Calculated properties

At the GGA-PBEsol level, Ag1 In1 Sn1 Te4 [No. 82] shows a theoretical E_gap of 0.42 eV.
At the vdW-DF-cx level, As2 Sc3 Se1 [No. 194] (uniaxial [0001] strain of -3%) shows a density of states within about 0.4 eV of the Fermi energy of 0.309 states/eV per atom.
According to MACE-MPA-0 (machine-learned potential), Hf2 P2 Pd1 Ru1 [No. 43] has a V/N of 17.7 A^3/atom.
According to GGA-PBEsol, Cl3 Na1 [No. 166] (uniaxial [1-100] strain of -0.5%) (remark: doubtful) has an a-axis length of 4.353 Å and a cell parameter along the c axis of 21.23 Å.
At the GGA-PBEsol level, Ag1 Mn2 [No. 139] (remark: not the ground state) shows a theoretical E_gap of 0.00 eV.
According to PBEsol+SOC, Au3 In3 Ni1 Pd2 [No. 189] (pressurized to 5 GPa) has a theoretical E_gap of 0.00 eV.
According to r²SCAN, MgRh2Zn3Si2 [P3m1] has a formation energy from the elements of -0.50 eV atom⁻¹.
According to GGA-PBEsol, Ba2 Pb1 S3 [No. 164] (P-3m1 ordering, 17% unlike pairs) has a V/N of 29.7 A^3/atom.
According to r²SCAN, Cr1 Fe1 Pt6 [No. 123] has a V/N of 14.8 A^3/atom.
At the PET-OMat-S (machine-learned potential) level, LaHf5N4 [C2/m] shows a formation energy from the elements of -1.27 eV atom⁻¹.
At the MACE-MPA-0 (machine-learned potential) level, Co5 Cr1 [No. 123] shows a Debye temperature derived from elastic moduli of 509.9 K.
According to GGA-PBEsol, H3 Li3 Mo1 O3 [No. 146] (remark: doubtful) has a CBM effective mass of 3.54 m_e.
At the DFT-LDA level, C1 Hf6 [No. 162] shows a V/N of 18.8 A^3/atom.
According to r2SCAN+rVV10, Pd1 Si2 Ti1 [No. 123] ((001) plane strained biaxially by -1%) has a density of states within about 0.2 eV of the Fermi energy of 0.447 states/eV per atom and an average Fermi velocity of 4.642 10⁵ m/s.
At the DFT-LDA level, Al1 Ba1 Ge1 H1 [No. 156] (uniaxial [0001] strain of +1%) shows a V/N of 20.2 A^3/atom. When unstrained Al1 Ba1 Ge1 H1 (P3m1) is measured, the volume is 21.32 Å³/atom (300 K, diffraction).
At the SCAN level, Al3 As3 Ga3 P1 Sb2 [No. 8] (uniaxial [100] strain of +1.5%) shows a directionally averaged hole effective mass (harmonic mean) of 0.179 m_e.